Computed values

| Formula | System | Method | Atomic volume [Å^3/atom] | experiment |
|---|---|---|---|---|
| antifluorite sodium selenide | +1% (001) biaxial strain | DFT (PBEsol) | 26.3 | unstrained Na2Se (Fm-3m): volume = 26.31 Å³/atom (diffraction) |